Rb₂TeO₂F₄ in I4/m, no. 87 / SevenNet-l3i5 (machine-learned potential) / formation energy from the elements -2.11 eV atom⁻¹
Sn₄InCu₂Au in P-3m1, no. 164 / HSE06 (remark: doubtful: it includes the strain energy of another functional's geometry) / formation energy from the elements -0.01 eV atom⁻¹
(100)-oriented Ga₂CaSiN₄ surface in I-42m, no. 121, film thickness 4.9 Å / HSE06 / conduction band minimum below the vacuum level 4.26 eV
(100)-oriented BaS₃ surface in Aea2, no. 41, film thickness 6.8 Å / PBEsol / calculated energy gap 1.14 eV [expt.: BaS3 (P-421m): band gap 2.51 eV (nanostructure, diffuse reflectance)]
SnZnKCs in Amm2, no. 38, barium at the potassium position, 1-in-8 replacement / vdW-DF3-opt2 (remark: doubtful: it includes the strain energy of another functional's geometry) / substitutional energy -0.24 eV
(11-20)-oriented Hg₂NaRbBr₆ surface in R-3, no. 148, film thickness 10.7 Å / r2SCAN / conduction band minimum below the vacuum level 3.98 eV
Sc₂SbTe in P4/mmm, no. 123 / r2SCAN / cell volume per atom 25.4 Å³/atom
SnNbTiHf, (110)-oriented film, ca. 12 Å thick, outermost tin exchanged for aluminum / r2SCAN / calculated energy gap 0.00 eV
Cu₃AgLa₂As₄ in P-4m2, no. 115, neutral vacancy on the copper sublattice (4-fold site), periodic cell with 30 atoms / HSE06 / density of states N(E) averaged over approximately E_F ± 0.4 eV 0.137 states/eV per atom
(101)-oriented Sc₂Y₂La surface in P4/mbm, no. 127, film thickness 11.5 Å / vdW-DF3-opt1 / electron work function 3.19 eV
Rh₂W₃MoTi₆ in I4mm, no. 107 / r2SCAN / formation energy from the elements -0.30 eV atom⁻¹
Ni₄Cu₂Pt in P-1, no. 2 / N12 / density of states N(E) averaged over approximately E_F ± 0.4 eV 1.378 states/eV per atom / spin polarization P close to the Fermi level -34.67 % / max. atomic spin moment m_s 0.422 μB
Sc₂S₃ in R-3, no. 148, neutral vacancy on the scandium sublattice (site 1 of 3), S-rich limit, 30-atom supercell / AM05 (remark: doubtful: it includes the strain energy of another functional's geometry) / defect formation energy 3.51 eV
Lu3Ru2Al in P4/mmm / PBEsol / calculated energy gap 0.00 eV
defect stannite Ga₂ZnSe₄ / r2SCAN / calculated width of the largest electronic gap close to E_F 1.596 eV / calculated occupied-unoccupied gap 1.596 eV [expt.: band gap 2.44 eV (defective stannite, single crystal, 0 K, temperature-dependent optical absorption)]
Al₃Ir in P4₂/mnm, no. 136 / r2SCAN / cell length a 6.562 Å / lattice parameter c 6.365 Å
Hf₄SSeTe₆ in Pm, no. 6, neutral interstitial oxygen atom, periodic cell with 24 atoms / r2SCAN+D3(BJ) / largest displacement of a host atom 1.919 Å
MoNbSe₂Te₂ in P-6m2, no. 187, tantalum at the niobium position, 1-in-4 replacement / r2SCAN+rVV10 (remark: doubtful: the cells may differ in a second way, such as a distortion that only some of them made, so their differences needn't come from the stated change) / density of states N(E) averaged over approximately E_F ± 0.4 eV 0.556 states/eV per atom
(100)-oriented InY₃S surface in Cmcm, no. 63, film thickness 5.8 Å / r2SCAN / density of states N(E) averaged over approximately E_F ± 0.2 eV 0.910 states/eV per atom
(100)-oriented AgRbO₂ surface in C2/c, no. 15, film thickness 16.3 Å / HSE06 / average nearest-neighbour interatomic distance 2.195 Å / z_max − z_min of the slab's atomic positions 15.40 Å / shortest nearest-neighbor distance 1.975 Å
(001)-oriented InY₅Te₄ surface in I4/m, no. 87, film thickness 9.1 Å / r2SCAN / density of states N(E) averaged over approximately E_F ± 0.2 eV 0.374 states/eV per atom
AuSnSbTe3 in P21/m, (010) surface, 8.6 Å film / HSE06 / calculated E_g (direct) 1.084 eV
(100)-oriented Ga₂ZnPdSr surface in I-4m2, no. 119, film thickness 6.6 Å / PBEsol / electron work function 3.54 eV
VIr3 in Pm-3m, Hf substituting for V, 1 in 8 / r2SCAN / cell length a 3.827 Å / average distance from the dopant site to its 12 nearest neighbors 2.765 Å / volumetric strain based on volume per atom 1.386 %